Simulation summary

PET-OMAD-S (machine-learned potential) predicts that SnZrHfO6 (P3m1) (at 5 GPa) has a volume per atom of 10.6 Å3/atom. MACE-MPA-0 (machine-learned potential) predicts that ZnCdTe2 (P3m1) (under uniaxial strain of -2% in the [11-20] direction) has a volume per atom of 33.0 Å3/atom. LDA predicts that PtIr (R-3m) (under biaxial strain of -1.5% in the (10-10) plane) has a volume per atom of 14.0 Å3/atom. r²SCAN gives NbZrO4 (P4/mmm) a volume per atom of 10.6 Å3/atom. PET-OMAD-S (machine-learned potential) predicts that Ir2Zr (Fd-3m) has a volume per atom of 16.5 Å3/atom. Experimentally, it has a volume of 16.61 Å³/atom (diffraction). LDA predicts that MnP-type NiSi (Pnma) has a volume per atom of 11.5 Å3/atom. Measurements on it find a volume of 12.10 Å³/atom (diffraction). rev-vdW-DF2 predicts that BiInS2 (P3m1) has a volume per atom of 36.7 Å3/atom. LAK gives MgKSb (P4/nmm) a volume per atom of 32.3 Å3/atom. When it is measured, the volume is 31.65 Å³/atom (diffraction). r²SCAN gives AlGaP2 (P3m1) a volume per atom of 20.4 Å3/atom. GGA-PBEsol gives Ti7ZrN8 (P2/m) (under uniaxial strain of +1.2% in the [001] direction) a volume per atom of 9.7 Å3/atom. MACE-MPA-0 (machine-learned potential) gives MnZn4S5 (P3m1) a volume per atom of 20.6 Å3/atom. PET-MAD-S 1.6 (machine-learned potential) predicts that NiTi2 (Fd-3m) (under uniaxial strain of -2.4% in the [001] direction) has a volume per atom of 14.7 Å3/atom. In experiments on unstrained NiTi2 (Fd-3m), the volume is 14.94 Å³/atom (diffraction). vdW-DF-C09 predicts that CsO (Immm) (under biaxial strain of +2% in the (100) plane) has a volume per atom of 24.6 Å3/atom. In experiments on unstrained CsO (Immm), the volume is 26.11 Å³/atom (diffraction). PET-MAD-S 1.6+D3(BJ) (machine-learned potential) predicts that CsCl-type RbI (Pm-3m) (under biaxial strain of -2% in the (001) plane) has a volume per atom of 40.5 Å3/atom. In experiments on unstrained RbI (Fm-3m), the volume is 49.21 Å³/atom (diffraction). LDA gives TiZrO4 (I-4m2) a volume per atom of 12.5 Å3/atom. GGA-PBEsol gives In6P5As (Cm) a volume per atom of 25.7 Å3/atom. r2SCAN+D3(BJ)-ATM predicts that Hf3N4 (I-43d) has a volume per atom of 15.3 Å3/atom. PBE+D3(BJ) gives Al2SeS (P3m1) (under biaxial strain of -0.8% in the (0001) plane) a volume per atom of 22.6 Å3/atom. PBE+D3(BJ) gives SnCdO2 (P21/m) (at 12 GPa) a volume per atom of 13.1 Å3/atom. PET-OMAD-S (machine-learned potential) gives NaS (F-43m) a volume per atom of 30.3 Å3/atom. Measurements on NaS (R-3m) find a volume of 26.23 Å³/atom (diffraction). Stillinger-Weber (force field) predicts that Cd2Hg2SeTe3 (R3m) (-0.75% biaxial strain in the (0001) plane) has a volume per atom of 32.1 Å3/atom. GFN1-xTB (tight binding) predicts that ReMo2WSe8 (P-6m2) (remark: doubtful: it relaxed to a cell whose proportions differ from the given one's by over 8%) has a volume per atom of 19.5 Å3/atom. r²SCAN gives In8AsPSb6 (Imm2) a volume per atom of 33.1 Å3/atom. r²SCAN gives Hf7NbSi8 (Pmmm) a volume per atom of 17.3 Å3/atom. GGA-PBE predicts that ZnPbTe2 (R-3m) has a volume per atom of 29.1 Å3/atom. GGA-PBE gives ZnMnPI (Cm) (under biaxial strain of +1.5% in the (010) plane) a volume per atom of 27.0 Å3/atom. r²SCAN gives TiN (under biaxial strain of -4.5% in the (001) plane) a volume per atom of 8.9 Å3/atom. Experimentally, unstrained TiN (Fm-3m) has a volume of 9.51 Å³/atom (diffraction). PET-OMat-S (machine-learned potential) gives Mn2Ti (P63/mmc) a volume per atom of 12.6 Å3/atom. Experiment gives Mn2Ti (P63/mmc) a volume of 13.27 Å³/atom (diffraction). GGA-PBEsol predicts that ZnLiH2 (P4/mmm) has a volume per atom of 8.9 Å3/atom. GGA-PBE gives MoV2HfN4 (P2/m) (under biaxial strain of -0.8% in the (001) plane) a volume per atom of 9.8 Å3/atom. WC predicts that wurtzite HgTe (P63mc) has a volume per atom of 35.0 Å3/atom. When HgTe (F-43m) is measured, the volume is 33.70 Å³/atom (diffraction). GGA-PBEsol predicts that 4H-SiC has a volume per atom of 10.3 Å3/atom. In experiments on SiC (27-layer polytype, R3m), the volume is 10.34 Å³/atom (diffraction).